DFT results

With PBEsol, we obtain for a thin film exposing the (110) face of AuGaAl (about 11 Å thick) a lattice constant a of 4.313 Å, a unit cell dimension b of 5.777 Å, a mean distance to the closest neighbouring atom of 2.576 Å and a thickness between the outermost atoms of 8.881 Å.
With r2SCAN, we obtain for S substituting for N (site 2 of 5) in Ta3Nb2N5 (Amm2) (20% S) a lattice constant a of 2.925 Å, a unit cell dimension b of 2.988 Å, a unit-cell edge length c of 26.96 Å, a mean dopant–neighbour distance over the 6 closest atoms of 2.496 Å and a volume change per atom of 8.978 %.
As measured, BaO (Fm-3m) has a = 5.52 Å (powder, X-ray diffraction) and a density of 5.992 g/cm³. Calculations on rock-salt barium monoxide with r2SCAN yield a lattice constant a of 5.544 Å, a D_calc of 5.977 g cm⁻³, a mean distance to the closest neighbouring atom of 2.772 Å and a shortest nearest-neighbor distance of 2.772 Å.
In the lab, CaPd2P2 (I4/mmm) shows a = 4.147 Å (ThCr2Si2 type, X-ray powder diffraction). Calculations on CaPd2P2 (I4/mmm) with PBEsol yield a lattice constant a of 4.116 Å, a unit-cell edge length c of 9.618 Å, a D_calc of 6.418 g cm⁻³, a mean distance to the closest neighbouring atom of 2.468 Å and a shortest nearest-neighbor distance of 2.173 Å.